cubic sodium sulfide by r2SCAN+rVV10 -> cell volume per atom 23 Å^3/atom [experiment: volume 23.39 Å³/atom (diffraction)]
monoclinic Ge2 Mg1 Ni1 O6 (C2/c) by r2SCAN -> cell volume per atom 11 Å^3/atom
monoclinic chromium(III) tetraphosphate (P2_1/c) by r2SCAN+U -> cell volume per atom 12 Å^3/atom [experiment: volume 11.81 Å³/atom (diffraction)]
tetragonal calcium magnesium gallium nitride (CaMg2Ga2N4) (P4_2/m) by HSE06 -> cell volume per atom 12 Å^3/atom
orthorhombic Al2 Ge1 Se1 (Pna2_1) by r2SCAN -> cell volume per atom 24 Å^3/atom
orthorhombic silver tantalum oxide (AgTa3O8) (Ibam) by r2SCAN -> cell volume per atom 11 Å^3/atom
Y2VO5 (C2/c) by r2SCAN+U -> cell volume per atom 14 Å^3/atom
hexagonal vanadium aluminum boride (VAlB4) (P6/mmm) by r2SCAN -> cell volume per atom 8 Å^3/atom
Ni3Cu5 (Cmmm) by r2SCAN -> cell volume per atom 11 Å^3/atom
perovskite magnesium metagermanate (Pnma) by r2SCAN -> cell volume per atom 9 Å^3/atom [experiment: MgGeO3 (C2/c): volume 10.88 Å³/atom (293 K, diffraction)]
rhombohedral lanthanum copper oxide (LaCuO3) (R-3c) by r2SCAN+U -> cell volume per atom 12 Å^3/atom [experiment: volume 11.54 Å³/atom (diffraction)]
orthorhombic intermetallic CaLaNi (Cmcm) by r2SCAN -> cell volume per atom 29 Å^3/atom
monoclinic ordered AgGaTe0.5S1.5 (C2) by r2SCAN -> cell volume per atom 24 Å^3/atom
ZnSiAsP (I212121) by r2SCAN -> cell volume per atom 20 Å^3/atom
monoclinic Cu2 Hg1 Se1 Sn1 Te3 (Cm) by r2SCAN -> cell volume per atom 29 Å^3/atom
monoclinic O6 Si2 Zr1 (C2/c) by r2SCANh -> cell volume per atom 13 Å^3/atom